First-principles data

compound & symmetry & system & theory & remark & result & experiment \\
\hline
Nb-Cr compound Nb$_{6}$Cr & C2/m & +0.5% uniaxial strain along [100] & r²SCAN & without LO-TO splitting & ω$_{max}$(Γ) 230 cm⁻¹ & - \\
RbLiMgO$_{2}$ (rubidium lithium magnesium oxide) & C2/m & - & vdW-DF-cx & doubtful: it includes the strain energy of another functional's geometry & formation enthalpy -2.09 eV atom⁻¹ & - \\
RbCrS$_{2}$ (rubidium chromium sulfide) & R3m & +2% biaxial strain in the (10-10) plane, other dimensions held & LDA & - & net spin moment 0.75 μB per atom & - \\
SrCaSi & P42/mmc & - & HSE & - & theoretical smallest direct gap 0.626 eV & - \\
ordered Mg$_{0.75}$Zn$_{0.25}$O & P4/mmm & -4.5% uniaxial strain along [100], other dimensions held & HSE & - & theoretical energy gap 4.66 eV & - \\
HfW3S6Te2 & P3m1 & - & r2SCAN+D3(BJ) & doubtful: two programs disagree under rVV10 & c-axis length 25.50 Å & - \\
CaHgBr$_{2}$ (calcium mercury bromide) & R-3m & - & LDA & - & atomic volume 31.6 Å^3/atom & - \\
Ca$_{2}$HfZrSb$_{4}$ (calcium hafnium zirconium antimonide) & P2/m & - & PET-OMat-S (machine-learned potential) & - & softest optical mode frequency at q = 0 (negative if unstable) 46.64 cm⁻¹ & - \\
Ga$_{2}$AlPAs$_{2}$ & I-4m2 & - & r²SCAN & without LO-TO splitting & ω$_{max}$(Γ) 396 cm⁻¹ & - \\
cubic spinel cadmium indate & - & - & PBE0 & - & theoretical energy gap 3.24 eV & - \\
CuTaO$_{3}$ (copper tantalum oxide) & R-3 & - & GGA-PBEsol & - & m$_{e}$* 1.98 m₀ & - \\
In4NAs3 & Pmm2 & - & HSE & - & density of states within about 0.2 eV of the Fermi energy 0.019 states/eV per atom & - \\
YAgOSe & P4/nmm & - & GGA-PBEsol & - & compression modulus 86 GPa & - \\
HfO$_{2}$ (hafnium oxide) & Pca2$_{1}$ & -1% biaxial strain in the (001) plane & GGA-PBEsol & - & theoretical smallest direct gap 4.516 eV & unstrained HfO2 (monoclinic, P21/c): smallest direct gap = 5.61 eV (powder, 300 K, diffuse reflectance) \\
FeNiSi$_{2}$ (iron nickel silicide) & P4/mmm & - & PBEsol+DMFT & - & max. long-lived d moment (PM state) 0.500 μB; maximum equal-time d-shell moment 1.665 μB; quasiparticle mass enhancement 1.637 & - \\
Bi$_{3}$S$_{3}$O$_{2}$ & I4/mmm & +2.4% biaxial strain in the (001) plane, other dimensions held & HSE06+D3(BJ) & - & softest optical mode frequency at q = 0 (negative if unstable) -67.98 cm⁻¹ & - \\
Ba$_{2}$GeSe$_{4}$ & Ama2 & -1.6% biaxial strain in the (001) plane & r²SCAN & - & strain energy per atom 2.239 meV/atom; mean in-plane normal stress in the tension-positive convention -0.695 GPa & - \\
Ti-Nb-Ni-Zn compound TiNbNi$_{2}$Zn$_{2}$ & P-3m1 & at 10 GPa & r²SCAN & - & softest optical mode frequency at q = 0 (negative if unstable) 105.8 cm⁻¹ & - \\
Ta-Ti-W compound Ta$_{3}$TiW$_{4}$ & Cmmm & - & OFR2 & - & theoretical energy gap 0.00 eV & - \\
BeCdSe$_{2}$ (beryllium cadmium selenide) & Pna2$_{1}$ & - & GGA-PBEsol & - & highest phonon frequency at q = 0 for the cell used in the calculation 507.8 cm⁻¹ & - \\
Sr$_{2}$ZnO$_{3}$ (strontium zinc oxide) & Immm & - & r²SCAN & - & m$_{e}$* 0.35 m₀ & - \\
Al$_{2}$Ga$_{2}$GeAs$_{2}$Se & C2 & - & evGW0@r2SCAN & - & theoretical energy gap 1.84 eV & - \\
CaAgSCl & R3m & - & rVV10 & doubtful & m$_{h}$* (harmonic average over directions) 0.974 m₀ & - \\
Cs$_{2}$KAuF$_{6}$ (cesium potassium gold fluoride) & Fm-3m & on the lattice of Cs2KCuF6 & HSEsol & doubtful: a missing or small moment may come from starting with too little spin, or none & softest optical mode frequency at q = 0 (negative if unstable) -2393 cm⁻¹ & - \\